[GGA-PBE] L12 In3Sc: N(E) within ~0.2 eV of EF = 0.524 states/eV per atom, Fermi velocity averaged over the Fermi surface = 5.726 10⁵ m/s, direction-averaged Drude plasma frequency = 6.079 eV, orientation-averaged ρλ product = 10.75 10⁻¹⁶ Ω m²
[r²SCAN] orthorhombic CSiTa2 in Pmmn, no. 59, under 3 GPa: N(E) within ~0.2 eV of EF = 0.460 states/eV per atom
[LDA] hexagonal ordered GaSe0.5S0.5 in P-6m2, no. 187: me* = 0.14 m_0
[GGA-PBE] hexagonal MoN2Zr in P-6m2, no. 187, +3% equibiaxial strain in (0001): N(E) within ~0.2 eV of EF = 0.266 states/eV per atom, Fermi velocity averaged over the Fermi surface = 2.279 10⁵ m/s, elastic strain energy = 33.00 meV/atom, mean in-plane stress σ∥ (positive = tensile) = 14.90 GPa
[GGA-PBEsol] tetragonal ordered GaP0.8Sb0.2 in I-4, no. 82, in the In5P4Sb lattice: mean distance to the closest neighbouring atom = 2.559 angstrom, average of the 4 shortest interatomic distances from the Ga site = 2.601 angstrom
[HSE06] FeBi2SnO6 in Cm (remark: not the ground state): maximum spin magnetic moment on a single atom = 3.349 μ_B
[LDA] CsCl-type caesium bromide: calculated band gap = 4.03 eV [observed: band gap 7.3 eV]
[PBE+D3(BJ)] trigonal Nb2SSe7W2 in P3m1, no. 156, under 4 GPa: volume per atom = 18.9 Å3/atom